Computed values

1. Zn<sub>2</sub>Sb<sub>6</sub>Te<sub>4</sub>Se<sub>5</sub>S<sub>2</sub> (P-3m1): HSE06 calculated energy band gap 0.62 eV
2. BaSiO3 (Pnma): r2SCAN bulk modulus B<sub>0</sub> 76 GPa
3. KVN2 (Cmce): r²SCAN+rVV10 cell volume per atom 16.7 Å3/atom
4. Pb<sub>7</sub>HTe<sub>7</sub> (P1): r²SCAN+rVV10 heat of formation -0.35 eV/atom
5. ZnBe<sub>2</sub>S<sub>3</sub> (Fdd2): HSE06 heat of formation -1.10 eV/atom
6. β-MoSi2 (P6222): r²SCAN+rVV10 net magnetic moment μ 0.00 Bohr magnetons per atom
7. Ag<sub>3</sub>NbSe<sub>4</sub> (P-43m): HSE06 calculated min. direct gap 2.58 eV, calculated energy gap including spin-orbit interaction 2.16 eV
8. Sr<sub>2</sub>CuO<sub>3</sub> (distrontium copper trioxide) (Immm): r²SCAN+U cell volume per atom 14.5 Å3/atom [measured: volume 14.54 Å³/atom (diffraction)]